Simulation summary

As measured, unstrained MoSe2 (P63/mmc) has a smallest direct gap of 1.54 eV (spectroscopic ellipsometry). At the r2SCAN+D3(BJ) level, 3R-MoSe<sub>2</sub> (-0.8% uniaxial strain along [0001]) shows a theoretical minimum direct band gap of 1.556 eV.
According to mBEEF, YNbN<sub>2</sub> (P6<sub>3</sub>/mmc) (+3% biaxial strain in the (0001) plane) has a theoretical minimum direct band gap of 0.576 eV.
According to HSE06, Rb<sub>2</sub>LiRhBr<sub>6</sub> (P-3m1) (+1% uniaxial strain along [11-20]) has a theoretical minimum direct band gap of 2.835 eV.
At the HSE06 level, Cs2AuI (P4/mmm) shows a theoretical minimum direct band gap of 3.274 eV.
At the HSE06 level, Mg<sub>3</sub>BeSeTe<sub>3</sub> (Pmm2) shows a theoretical minimum direct band gap of 2.928 eV.
At the HSE06 level, MgZn<sub>2</sub>S<sub>3</sub> (P3m1) (on the lattice of MgCd2S3) shows a theoretical minimum direct band gap of 2.761 eV.
According to PBE0, Mg<sub>2</sub>Zn<sub>2</sub>S<sub>3</sub>Te (P3m1) has a theoretical minimum direct band gap of 1.799 eV.
According to DD-r2SCANH, SnSi3O8 (Pmmm) (on the lattice of GeSi3O8) has a theoretical minimum direct band gap of 8.296 eV.